First-principles data

* gamma-Au9In4, +3% isotropic strain within the (001) plane: BEEF-vdW volume per atom 20.8 Å³ per atom [experiment: unstrained Au9In4 (P-43m): volume 18.34 Å³/atom (diffraction)]
* orthorhombic HfLiScSe4 (space group Imma): HSE06 calculated band-gap energy 1.62 eV
* orthorhombic Be2STe3Zn2 (space group Pmm2), under an applied pressure of 2 GPa: HSE06 calculated band-gap energy 2.34 eV
* cubic CuNb4Te8 (space group F-43m), in the V4CuTe8 lattice: PBEsol isotropic Poisson ratio (VRH) 0.380, aggregate compressional wave velocity VP 4.102 km/s, isotropic aggregate VS 1.808 km/s, Debye temperature from elastic constants 211.3 K
* ZrNi2In5 (space group I4/mmm), +1.5% biaxial strain in the (001) plane: HSE06 calculated band-gap energy 0.00 eV
* monoclinic Br4GeLa4Si (space group P2/m), under +2.4% shear between [100] and [010]: rev-vdW-DF2 total energy per atom referenced to zero strain 1.353 meV per atom, τ 0.548 GPa
* trigonal AlGaP2 (space group P3m1): PBEsol lowest Γ-point phonon frequency excluding acoustic modes (imaginary reported as negative) 52.96 cm⁻¹, ε∞ (isotropic average) 9.395, directionally averaged long-wavelength refractive index 3.065
* trigonal Pb3Se5TeZn3 (space group P3m1): PBEsol (remark: without LO-TO splitting) ω_max(Γ) 208 cm⁻¹
* cubic GaS8V4 (space group F-43m): PBEsol volume per atom 16.5 Å³ per atom [experiment: volume 17.34 Å³/atom (diffraction)]
* C6F6 (space group P21/c): r²SCAN+D3(BJ)-ATM hole eff. mass (directional harmonic avg.) 4.003 mₑ
* tetragonal Co4In3Zn (space group P4/mmm): PBEsol lowest Γ-point phonon frequency excluding acoustic modes (imaginary reported as negative) 81.47 cm⁻¹
* orthorhombic vanadium oxydibromide (space group Immm), spins antiparallel between neighbouring (110) planes: HSE06+D3(BJ) total magnetic moment per atom 0.00 μB per atom
* trigonal Al6GaP8Sc (space group P3m1): DD-r²SCANH calculated band-gap energy 1.98 eV
* monoclinic Al6CoNi2Rh3 (space group Pm): PBEsol calculated band-gap energy 0.00 eV
* monoclinic CCuNO (space group P21/m), +1.5% biaxial (001) strain at constant perpendicular cell length: r²SCAN+D3(BJ) calculated band-gap energy 3.18 eV
* trigonal Al4Cu5Ni (space group P3m1): r²SCAN mean density of states in a window of roughly ±0.2 eV centred on EF 0.421 states/eV per atom, spin polarization near EF -20.11 %, largest single-site spin moment (m_max) 0.575 Bohr magnetons
* Hf2CrMn3 (space group R-3m), +2.4% biaxial strain in the (10-10) plane, other dimensions held: PBEsol+DMFT largest long-lived d-shell local moment in the paramagnetic state 0.892 Bohr magnetons, largest equal-time local magnetic moment of any d shell 2.245 Bohr magnetons, quasiparticle mass enhancement 1.834
* monoclinic CoCuO7P2 (space group C2), under an applied pressure of 4 GPa: PBEsol (remark: doubtful) total magnetic moment per atom 0.36 μB per atom
* tetragonal Cu2Rb2S4Ti (space group P42/mcm), +1% biaxial (001) strain at constant perpendicular cell length: r²SCAN average nearest-neighbor distance ⟨dNN⟩ 2.567 Å, smallest first-neighbour distance of titanium 2.278 Å, largest Ti–ligand distance in the first coordination shell 2.278 Å
* rhombohedral Ca2O6WZn (space group R3): PBEsol G_Hill 51.24 GPa, polycrystalline Young's modulus (Hill) 135.7 GPa, elastic stiffness c11 249.3 GPa, elastic stiffness c12 132.7 GPa, elastic stiffness c13 79.43 GPa
* orthorhombic CuGa3 (space group Cmmm): PBEsol E_f 0.03 eV per atom
* cubic palladium monotelluride (space group Fm-3m): r²SCAN K0 103 GPa
* HfPt2Se5Te (space group P3m1), -0.75% biaxial strain in the (0001) plane: r²SCAN+rVV10 unit cell dimension a 3.730 Å, c-axis length 17.38 Å, calculated density 8.650 g/cc, average nearest-neighbor distance ⟨dNN⟩ 2.581 Å, smallest first-neighbour distance of hafnium 2.642 Å, largest Hf–ligand distance in the first coordination shell 2.861 Å
* rhombohedral Co3MoNb2 (space group R-3m): PBEsol (remark: without LO-TO splitting) ω_max(Γ) 344 cm⁻¹
* trigonal Al3LuO9Sc2 (space group P3m1): HSE06 calculated band-gap energy 3.71 eV
* orthorhombic CrV (space group Imma): HSE03 isotropic aggregate VS 3.558 km/s, Debye temperature from elastic constants 519.1 K
* trigonal AuCoCu3In (space group P3m1): PBEsol E_f 0.13 eV per atom
* monoclinic Br2C6N4S2 (space group P21/c), under an applied pressure of 6 GPa: revM06 calculated minimum direct band gap 3.134 eV
* hexagonal NbPd6Ta (space group P-6m2), +2% isotropic strain within the (11-20) plane: HSEsol+SOC calculated band-gap energy 0.00 eV
* scheelite-type zirconium silicate, -0.75% isotropic strain within the (110) plane: CAM-B3LYP calculated minimum direct band gap 9.520 eV
* trigonal Ag2F6Re (space group P-3m1): LDA (remark: doubtful: it includes the strain energy of another functional's geometry) E_f -1.56 eV per atom
* AlB2-type manganese diboride (space group P6/mmm), under +3.38% shear between [1-100] and [0001]: PBEsol (remark: doubtful: the result may have an error that comes from the set-up or the analysis) largest single-site spin moment (m_max) 2.116 Bohr magnetons [experiment: unstrained MnB2 (P6/mmm): ordered moment 2.6 μB (powder, for Mn, neutron diffraction)]